Computed values

crystal; space group; functional; calculated VBM–CBM gap [eV]; experiment
AgCuZnSnTe4; I-4; DFT-HSE06; 0.44; -
NaCa4B3N6; Im-3m; DFT-HSE06; 3.20; -
Mg2CdZnO4; Pmn21; DD-RSH-CAM with spin-orbit coupling; 4.78; -
monoclinic Sr2ZnTeO6; C2/m, No. 12; DFT-HSE06; 3.46; band gap = 4.14 eV (powder, 298 K, diffuse reflectance)